Computed values

With rev-vdW-DF2, we obtain for ordered GeS$_{0.25}$Se$_{0.75}$ (#6) (2 GPa) a V/N of 21.6 A^3/atom.
With DFT (PBE), we obtain for Sn$_{2}$ZnCdO$_{6}$ (#146) a theoretical E$_{g}$ (direct) of 1.172 eV.
With DFT (PBEsol), we obtain for TiZrPb$_{2}$O$_{6}$ (#107) a lattice constant a of 5.669 Å, a c of 8.296 Å, a density of 8.090 g/cm3, a mean nearest-neighbor separation of 2.051 Å, a minimum first-shell coordination distance d$_{min}$ of Pb of 2.545 Å and a first-shell Pb bond distance (max.) of 2.873 Å.
With SevenNet-0 (machine-learned potential), we obtain for Tl$_{3}$SbS$_{3}$ (#160) (ε_[11-20] = +0.75%, uniaxial) an energy difference ΔE with respect to the unstrained lattice of 0.011 meV per atom and a uniaxial stress (tension positive) of 0.017 GPa.
Calculations on rhombohedral AlBiO$_{3}$ (#161) (-2% isotropic strain within the (0001) plane) with HSE06@PBE yield a theoretical E$_{g}$ (direct) of 4.026 eV.
Calculations on InS (#225) with SevenNet-l3i5 (machine-learned potential) yield a speed of sound (longitudinal, polycrystalline) of 3.650 km/s, a polycrystalline shear wave velocity of 1.854 km/s and a Θ$_{D}$ (elastic) of 218.9 K.
Experiment gives unstrained Sb2Se2Te (R3m) a = 4.112, c = 29.495 Å (diffraction). With PBE+D3(BJ), we obtain for Sb$_{2}$Se$_{2}$Te (#160) (-2% isotropic strain within the (0001) plane) a lattice constant a of 4.025 Å, a c of 29.22 Å, a density of 6.430 g/cm3, a mean nearest-neighbor separation of 2.891 Å, a minimum first-shell coordination distance d$_{min}$ of Te of 2.949 Å and a first-shell Te bond distance (max.) of 2.949 Å.
Calculations on Ga2AlP2As (P3m1) with GFN1-xTB (tight binding) yield a bulk modulus B of 64 GPa.
With PBE0@PBE, we obtain for ordered Sn$_{0.2}$Si$_{0.8}$C (#82) (12 GPa) a theoretical E$_{g}$ (direct) of 3.655 eV.
With PET-OMat-S+D3(BJ) (machine-learned potential), we obtain for CsRbSn2Br6 (P4/mmm) (+3% biaxial strain in the (100) plane, other dimensions held) an energy difference ΔE with respect to the unstrained lattice of 11.39 meV per atom and a mean in-plane normal stress in the tension-positive convention of 1.424 GPa.
Calculations on SnZrPb$_{2}$O$_{6}$ (#25) (+1% isotropic strain within the (001) plane) with PET-OMAD-S (machine-learned potential) yield a V/N of 14.2 A^3/atom.
Calculations on YAgO$_{2}$ (#194) with DFT (PBEsol) yield a minimum optical phonon frequency ω$_{min}$ at the Γ point (imaginary modes negative) of 30.15 1/cm, a relative permittivity ε$_{r}$ (electronic contribution, averaged over directions) of 5.112, a static refractive index n(0) averaged over directions of 2.261 and a linear birefringence (e-ray index minus o-ray index) of -0.085.
Calculations on Co$_{4}$WTi (#216) with PW91 yield a theoretical VBM–CBM gap of 0.00 eV.
Experimentally, Na3Sb (P63/mmc) has a density of 2.67 g/cm³ (hexagonal, calculated from crystal structure) and a = 5.366, c = 9.515 Å (hexagonal). Calculations on hexagonal Na$_{3}$Sb (#194) with DFT (PBEsol) yield a density of 2.746 g/cm3, a mean nearest-neighbor separation of 3.104 Å, a lattice constant a of 5.311 Å, a c of 9.445 Å and a ⟨d⟩ from the Sb site to its 11 NNs of 3.289 Å.
With Tersoff (force field), we obtain for ordered Si$_{0.5}$Ge$_{0.5}$ (#156) (ε_[1-100] = -1.5%, uniaxial) an energy difference ΔE with respect to the unstrained lattice of 2.193 meV per atom and a uniaxial stress (tension positive) of -2.187 GPa.
With r2SCAN meta-GGA, we obtain for CuPt-ordered Ga2AsSb (R3m) a V/N of 25.8 A^3/atom.
With MACE-MPA-0 (machine-learned potential), we obtain for selenospinel Rh$_{2}$CuSe$_{4}$ ((001) plane strained biaxially by +1.6%, remaining dimensions unchanged) an energy difference ΔE with respect to the unstrained lattice of 6.052 meV per atom and a mean in-plane normal stress in the tension-positive convention of 2.876 GPa.
With LDA (VWN), we obtain for MnCuSb (#119) a magnetic moment per atom of 0.00 μB/atom.
Calculations on SnP$_{3}$ (#166) (ε_[0001] = +1.5%, uniaxial) with DFT (PBE) yield a minimum optical phonon frequency ω$_{min}$ at the Γ point (imaginary modes negative) of 71.84 1/cm.
With BLYP, we obtain for WHfO$_{4}$ (#7) ([001]–[010] shear strain: +6.75%) (remark: doubtful: the average over energy may be far from the value at the Fermi level itself, and can even change the other way) a density of states within about 0.4 eV of the Fermi energy of 0.348 states/eV per atom.
With MACE-MPA-0 (machine-learned potential), we obtain for NbTaLi$_{2}$O$_{6}$ (#146) (R3 ordering, 50% unlike pairs) a V/N of 12.4 A^3/atom.
Calculations on TiBaSe$_{3}$ (#38) with DFT (PBEsol) (remark: doubtful) yield a density of states within about 0.2 eV of the Fermi energy of 0.163 states/eV per atom.
Experiment gives unstrained Mg (hcp, P63/mmc) a highest zone-centre phonon of 7.23 THz (290 K, Γ3+ mode, from force-constant fit to measured phonon data). With DFT (PBEsol), we obtain for hcp Mg (P63/mmc) (+3% biaxial strain in the (10-10) plane) (remark: without LO-TO splitting) a highest optical phonon frequency at Γ of 235 1/cm.
Calculations on ScB$_{4}$As$_{5}$ (#160) with r2SCAN meta-GGA yield a density of states within about 0.2 eV of the Fermi energy of 0.345 states/eV per atom.